Simulation summary

Crystal & Symmetry & Case & experimental value & Method & Remark & Result \\
\hline
Ni$_{5}$Pt$_{4}$Mn & P4/m & - & - & v2-sregTM & - & magnetic moment 0.8 μB/atom \\
TeAsI & C2/m & - & - & HSE06+D3 & - & theoretical band gap 0.9 eV \\
n-butane (C$_{4}$H$_{10}$) & - & at 2 GPa & - & mTASK & - & electron effective mass 1.36 m_e \\
low quartz (SiO$_{2}$) & - & +1.2% shear strain between [11-20] and [0001] & unstrained SiO2 (P42/mnm): optical gap = 8.75 eV (single crystal, 290 K, optical absorption threshold) & HSE06 hybrid DFT & - & theoretical smallest direct gap 8.018 eV; median energy of the optical transitions 15.88 eV; energy relative to the unstrained cell 0.293 meV/atom; shear stress 0.650 GPa \\
C$_{18}$H$_{8}$N$_{4}$O$_{2}$ & C2/m & -1% uniaxial strain along [100] & - & r2SCAN+D3(BJ)-ATM & doubtful & hole mass (harmonic mean over directions) 1.954 m_e \\
Cr$_{2}$MoNbC$_{2}$ & Pm & - & - & SevenNet-l3i5 (machine-learned potential) & - & formation energy -0.2 eV/atom \\
Zn4SnGeO8 & C2/m & - & - & WC & - & theoretical smallest direct gap 1.109 eV \\
GaIn$_{3}$PAs$_{3}$ & Cm & +2% biaxial strain in the (001) plane, other dimensions held & - & r2SCAN meta-GGA & doubtful: the gap is so narrow that the bands may be crossed or inverted & theoretical band gap 0.1 eV \\
Ir$_{3}$Ta$_{4}$ & P6/mmm & - & - & v2-sregTM & - & density of states within about 0.2 eV of the Fermi level 0.697 states/eV per atom \\
WY$_{6}$O$_{12}$ & R$\bar{3}$ & at 4 GPa & - & r2SCAN meta-GGA & - & theoretical smallest direct gap 3.472 eV \\
UV2 & Fd-3m & - & - & r2SCAN meta-GGA & - & volume 16 Å³/atom \\
Ta$_{2}$ScYO$_{8}$ & I$\bar{4}$ & - & - & MACE-MPA-0 (machine-learned potential) & - & formation energy -3.3 eV/atom \\
SiI$_{3}$F & Pnma & at 4.5 GPa & - & rVV10 & doubtful & electron effective mass 0.64 m_e \\
PbSbSe2I & C2/m & - & - & HSE06 hybrid DFT & - & theoretical smallest direct gap 1.550 eV \\
Mn$_{4}$V$_{3}$Ti & Pmmm & - & - & MS-B86bl & - & magnetic moment 0.0 μB/atom \\
antipolar orthorhombic ZrO$_{2}$ & - & +1.6% biaxial strain in the (001) plane & ZrO2 (phase not stated): band gap = 5.8 eV (gate oxide) & HSE06 hybrid DFT & - & theoretical band gap 5.2 eV \\
MgTiTe2 & P63/mmc & on the lattice of MgZrTe2 & - & optB88-vdW & doubtful: the gap is so narrow that the bands may be crossed or inverted & theoretical smallest direct gap 0.111 eV \\
Pd$_{2}$Lu$_{2}$Li$_{2}$SiGe & R3m & - & - & DFT (PBEsol) & - & bulk modulus 107 GPa \\
C$_{2}$H$_{6}$Se$_{6}$ & P2$_{1}$/c & -1.5% uniaxial strain along [010] & - & PBE0 & - & theoretical band gap 2.0 eV \\
CuOCl & Pna2$_{1}$ & - & - & r2SCAN+D3(BJ) & - & volume 17 Å³/atom \\
Ni2In-type FeMnGe & P6$_{3}$/mmc & - & a = 4.104, c = 5.223 Å (MnGeNi type, hexagonal) & r2SCAN meta-GGA & - & lattice constant a 4.182 Å; lattice constant c 5.275 Å; density 7.622 g/cm³; mean distance to the nearest neighbour 2.489 Å \\
CrCo4 & I4/m & - & - & MACE-MPA-0 (machine-learned potential) & - & formation energy 0.1 eV/atom \\
beta-WO$_{3}$ & Pbcn & -1% biaxial strain in the (001) plane & unstrained WO3 (P21/c): band gap = 2.7 eV & HSE06 hybrid DFT & - & theoretical band gap 2.8 eV \\
YbLiSe$_{2}$ & R$\bar{3}$m & - & - & DFT (PBEsol) & - & elastic constant C13 23.39 GPa; elastic constant C33 73.08 GPa; elastic constant C44 24.00 GPa; Poisson's ratio (Hill average) 0.234; longitudinal speed of sound in a polycrystal 3.687 km/s; transverse speed of sound in a polycrystal 2.173 km/s \\